[PBE0@PBE] LiAgF4 (space group P21/c), +4.5% uniaxial strain along [100], other dimensions held: theoretical energy band gap = 4.56 eV
[LDA] Yb (ytterbium) (space group Fm-3m): mean atomic volume = 33.9 Å^3/atom [observed: Yb (P63/mmc): volume = 41.63 Å³/atom (diffraction)]
[PET-OMat-S+D3(BJ) (machine-learned potential)] ordered GaTe0.5Se0.5 (space group Cm): mean atomic volume = 27.3 Å^3/atom
[HSE06@PBE] Sb2Se2Te (space group R3m), +1% biaxial strain parallel to (0001) (remark: doubtful: the step to a band edge, which was taken from another method's bands, may not hold here): theoretical energy band gap = 0.15 eV